DFT results

crystal & symmetry & experiment & method & result \\
\hline
mercury gallium selenide (HgGa$_2$Se$_4$) & I-42m & HgGa2Se4 (defect chalcopyrite, I-4): band gap = 1.95 eV (298 K) & HSE06 with spin-orbit coupling & band gap with spin-orbit coupling in HSE06 1.59 eV; spin splitting at the valence edge in HSE06 0.000 meV; Rashba coefficient of the valence edge in HSE06 0.06 eV Å; spin splitting at the conduction edge in HSE06 0.000 meV; Rashba coefficient of the conduction edge in HSE06 0.13 eV Å; share of the conduction edge's spins on one axis in HSE06 50 % \\
cesium cadmium bromide (CsCdBr$_3$) & Pnma & CsCdBr3 (P63/mmc): optical gap = 4.1 eV (experimental value quoted from earlier work) & HSE06 with spin-orbit coupling & band gap with spin-orbit coupling in HSE06 4.22 eV; spin splitting at the valence edge in HSE06 0.000 meV; Rashba coefficient of the valence edge in HSE06 0.00 eV Å; spin splitting at the conduction edge in HSE06 0.000 meV; Rashba coefficient of the conduction edge in HSE06 0.00 eV Å; valley splitting of the valence edge in HSE06 0.000 meV \\
ZnAlAsTe & Pmn21 & - & HSE06 with spin-orbit coupling & band gap with spin-orbit coupling in HSE06 2.03 eV; split-off energy of the valence edge in HSE06 0.660 eV; spin splitting at the valence edge in HSE06 1 meV; Rashba coefficient of the valence edge in HSE06 0.17 eV Å; share of the valence edge's spins on one axis in HSE06 100 %; overall share of the valence edge's spins on one axis in HSE06 100 % \\
BiZnO$_2$Cl & P2$_1$/m & - & HSE06 with spin-orbit coupling & band gap with spin-orbit coupling in HSE06 4.32 eV; spin splitting at the valence edge in HSE06 0.000 meV; Rashba coefficient of the valence edge in HSE06 0.00 eV Å; spin splitting at the conduction edge in HSE06 0.000 meV; Rashba coefficient of the conduction edge in HSE06 0.00 eV Å; valley splitting of the valence edge in HSE06 0.000 meV \\
SnI$_2$F$_2$ & Cmce & - & HSE06 with spin-orbit coupling & band gap with spin-orbit coupling in HSE06 1.03 eV; spin splitting at the valence edge in HSE06 0.000 meV; Rashba coefficient of the valence edge in HSE06 0.00 eV Å; spin splitting at the conduction edge in HSE06 0.000 meV; Rashba coefficient of the conduction edge in HSE06 0.00 eV Å; valley splitting of the valence edge in HSE06 0.000 meV \\
sodium copper antimonide (Na$_2$CuSb) & F-43m & - & HSE06 with spin-orbit coupling & band gap with spin-orbit coupling in HSE06 0.42 eV; split-off energy of the valence edge in HSE06 0.585 eV; spin splitting at the valence edge in HSE06 0.000 meV; spin splitting at the conduction edge in HSE06 0.000 meV; Rashba coefficient of the conduction edge in HSE06 0.00 eV Å; valley splitting of the valence edge in HSE06 0.000 meV \\
K-Ca-Tl compound KCa$_2$Tl & Fm-3m & - & HSE06 with spin-orbit coupling & band gap with spin-orbit coupling in HSE06 0.26 eV; split-off energy of the valence edge in HSE06 0.729 eV; spin splitting at the valence edge in HSE06 0.000 meV; Rashba coefficient of the valence edge in HSE06 0.00 eV Å; spin splitting at the conduction edge in HSE06 0.000 meV; Rashba coefficient of the conduction edge in HSE06 0.00 eV Å \\
chalcopyrite CuAlTe$_2$ & - & band gap = 2.06 eV & HSE06 with spin-orbit coupling & band gap with spin-orbit coupling in HSE06 2.09 eV; split-off energy of the valence edge in HSE06 0.691 eV; spin splitting at the valence edge in HSE06 2 meV; Rashba coefficient of the valence edge in HSE06 0.14 eV Å; share of the valence edge's spins on one axis in HSE06 50 %; overall share of the valence edge's spins on one axis in HSE06 50 % \\
KLaTeS & R-3m & - & HSE06 with spin-orbit coupling & band gap with spin-orbit coupling in HSE06 1.63 eV; spin splitting at the valence edge in HSE06 0.000 meV; Rashba coefficient of the valence edge in HSE06 0.00 eV Å; spin splitting at the conduction edge in HSE06 0.000 meV; Rashba coefficient of the conduction edge in HSE06 0.00 eV Å; valley splitting of the valence edge in HSE06 0.000 meV \\
sodium lutetium oxide (NaLuO$_2$) & I4$_1$/amd & - & HSE06 with spin-orbit coupling & band gap with spin-orbit coupling in HSE06 5.75 eV; spin splitting at the valence edge in HSE06 0.000 meV; Rashba coefficient of the valence edge in HSE06 0.00 eV Å; spin splitting at the conduction edge in HSE06 0.000 meV; Rashba coefficient of the conduction edge in HSE06 0.00 eV Å; valley splitting of the valence edge in HSE06 0.000 meV \\